DFT results

At the PBE+D3 level, a freestanding sheet of indium gallium sulfide InGaS2 [P-3m1, trigonal] (layer count 1) (remark: doubtful: it includes the strain energy of another functional's geometry) shows a ΔH_f of -0.6 eV per atom.
According to PBE, Cd2Zn8Te5SSe4 [Pm] (remark: doubtful: it includes the strain energy of another functional's geometry) has a ΔH_f of -0.5 eV per atom.
According to PBE, intermetallic RbFe2Bi2 [I4/mmm, tetragonal] (remark: doubtful: it includes the strain energy of another functional's geometry) has a ΔH_f of 0.2 eV per atom.
At the PBE level, the scandium indium gallium oxide Sc2InGaO6 [R3, rhombohedral] (remark: doubtful: it includes the strain energy of another functional's geometry) shows a ΔH_f of -2.6 eV per atom.
At the LDA level, intermetallic Fe3Ni5 [P2/m, monoclinic] shows a ΔH_f of 0.0 eV per atom.
At the MACE-MPA-0 (machine-learned potential) level, Pt2Zr2Si3Ge [Pm, monoclinic] shows a ΔH_f of -0.6 eV per atom.
According to r²SCAN, the indium aluminum gallium selenide In6AlGaSe8 [P-42m, tetragonal] (remark: doubtful: it includes the strain energy of another functional's geometry) has a ΔH_f of -0.6 eV per atom.
According to PBE, HfTiO4 [I41/a] (remark: doubtful: it includes the strain energy of another functional's geometry) has a ΔH_f of -3.2 eV per atom. In experiments on HfTiO4 (orthorhombic alpha-PbO2 type, disordered, Pbcn), the formation enthalpy is -2034 kJ/mol (powder, 298 K, oxide-melt solution calorimetry with tabulated oxide enthalpies).
At the PBEsol level, Mg4AsCl5 [P-62m, hexagonal] shows a ΔH_f of -1.5 eV per atom.
According to LDA, Pb2SSe [P4/nmm, tetragonal] (remark: doubtful: it includes the strain energy of another functional's geometry) has a ΔH_f of -0.5 eV per atom.
According to MS2, AuK5AsP [P63mc, hexagonal] (remark: doubtful: it includes the strain energy of another functional's geometry) has a ΔH_f of -0.4 eV per atom.
According to PBE, intermetallic Ru2IrAg [Pmmm, orthorhombic] has a ΔH_f of 0.4 eV per atom.
According to PBEsol, Cd2Ag2AsPO8 [Amm2] has a ΔH_f of -1.3 eV per atom.
According to PBE, Mo3GeSi5 [Cm, monoclinic] has a ΔH_f of -0.4 eV per atom.
At the r²SCAN level, Ta2MoN3 [R32] shows a ΔH_f of -1.1 eV per atom.
According to r2SCAN+D3(BJ), the lead mercury telluride PbHgTe2 [R3m, rhombohedral] has a ΔH_f of -0.2 eV per atom.